First-principles data

| compound | symmetry | case | theory | remark | result | experiment |
|---|---|---|---|---|---|---|
| wurtzite cadmium monoxide | No. 186 | - | hybrid DFT (HSE06) | - | computed smallest direct gap 1.101 eV | CdO (Fm-3m): smallest direct gap = 2.28 eV (100 K, thermoreflectance) |
| Au2CaSi2 | No. 69 | - | DFT (r2SCAN) | - | volume 18.9 Å³ per atom | Au2CaSi2 (I4/mmm): volume = 18.70 Å³/atom (diffraction) |
| Sr4N2BrI | No. 166 | - | DFT-PBEsol | - | computed smallest direct gap 1.847 eV | - |
| BiLaRb2Se4 | No. 10 | - | DFT-PBEsol | - | hole mass (harmonic mean over directions) 0.602 m_e; shear modulus (Hill average) 19.37 GPa; Young's modulus (Hill average) 49.05 GPa; Poisson's ratio (Hill average) 0.266; longitudinal speed of sound in a polycrystal 3.359 km/s; transverse speed of sound in a polycrystal 1.897 km/s | - |
| Cd2OTe | P3m1 | at 1 GPa | hybrid DFT (HSE06) | - | volume 24.1 Å³ per atom | - |
| CaGe3S4 | No. 6 | under biaxial strain of -2.4% in the (010) plane | rVV10 | - | lattice constant a 3.983 Å; lattice constant b 3.945 Å; lattice constant c 11.05 Å; density 3.694 g/cm³; mean distance to the nearest neighbour 2.562 Å; shortest distance from Ge to its first shell of neighbours 2.480 Å | - |
| Na2CaS2 | No. 164 | - | rev-vdW-DF2 | - | formation energy -1.59 eV per atom | - |
| Sc4In2YLaTe4 | No. 107 | - | AM05 | doubtful: the cell and its end members may not have kept one structure | energy of mixing from YInSc2Te2 and LaInSc2Te2 in the P4mm structure 2.642 meV/atom | - |
| Sn2ReTiS8 | No. 12 | - | PET-MAD-S 1.6 (machine-learned potential) | - | shear modulus (Hill average) 26.14 GPa; Young's modulus (Hill average) 65.38 GPa; Poisson's ratio (Hill average) 0.250; longitudinal speed of sound in a polycrystal 4.146 km/s; transverse speed of sound in a polycrystal 2.392 km/s; elastic Debye temperature 282.0 K | - |
| AgAuBaGe2 | No. 119 | - | PET-OMat-S (machine-learned potential) | - | formation energy -0.43 eV per atom | - |
| Ga3CuBa | No. 107 | constrained to the BaCuSn3 lattice | DFT (r2SCAN) | - | mean distance to the nearest neighbour 2.928 Å; mean distance from the Ga site to its first shell of neighbours 2.734 Å | - |
| silicon monophosphide | No. 166 | under 4.5 GPa pressure | optPBE-vdW | without LO-TO splitting | highest zone-center phonon frequency 558 cm⁻¹ | SiP (Cmc21) at ambient pressure: highest zone-centre phonon = 554 cm⁻¹ (polarised Raman) |
| Na2HOCl | P4mm | - | rVV10 | - | elastic constant C33 34.55 GPa; elastic constant C44 12.14 GPa; Poisson's ratio (Hill average) 0.270; longitudinal speed of sound in a polycrystal 4.821 km/s; transverse speed of sound in a polycrystal 2.707 km/s; elastic Debye temperature 360.3 K | - |
| Li2TlBiI4Br2 | P1 | - | MACE-MPA-0+D3(BJ) (machine-learned potential) | without LO-TO splitting | highest zone-center phonon frequency 260 cm⁻¹ | - |
| Au2K3I | No. 123 | - | DFT-PBEsol | - | mean electron effective mass 0.32 electron masses | - |
| Ca2ScO3Cl | P4/nmm | - | MACE-MPA-0 (machine-learned potential) | - | lowest optical phonon at the zone centre (negative if imaginary) -120.8 cm⁻¹ | - |
| In3Pd2Ni | No. 164 | constrained to the Pd2PtIn3 lattice | HSE12s | - | density of states within about 0.2 eV of the Fermi level 0.259 states/eV per atom | - |
| CuCrSe2 | R3m | at 15 GPa | DFT-PBEsol | - | density of states within about 0.2 eV of the Fermi level 0.352 states/eV per atom; mean Fermi velocity 2.716 10⁵ m/s; spin polarisation near the Fermi level 22.93 %; largest spin moment on one atom 2.558 μB | - |
| SrZn2F6 | C2/m | -1.2% biaxial strain in the (001) plane | DFT-PBEsol | - | lowest optical phonon at the zone centre (negative if imaginary) 72.48 cm⁻¹; mean electronic relative permittivity 2.291; long-wavelength refractive index (mean over directions) 1.513 | - |
| Zn2LaP2 | No. 139 | - | DFT (r2SCAN) | - | density 5.856 g/cm³; mean distance to the nearest neighbour 2.610 Å; lattice constant a 3.852 Å; lattice constant c 12.67 Å; mean distance from the Zn site to its 4 nearest neighbours 2.470 Å | - |
| Rh3La2Ge | No. 166 | under biaxial strain of -3% in the (0001) plane | DFT (r2SCAN) | - | density of states within about 0.2 eV of the Fermi level 0.515 states/eV per atom; energy relative to the unstrained cell 22.27 meV/atom; mean in-plane stress, positive in tension -6.489 GPa | - |
| wurtzite boron nitride | - | under biaxial strain of -0.5% in the (11-20) plane | non-SCC DFTB (tight binding) | - | volume 6.3 Å³ per atom | unstrained BN (F-43m): volume = 5.91 Å³/atom (diffraction) |
| PdTi5 | No. 65 | - | EAM (force field) | - | bulk modulus 126 GPa | - |
| In3AuCo | No. 156 | under 9 GPa pressure | MS2 | - | density of states within about 0.2 eV of the Fermi level 0.300 states/eV per atom | - |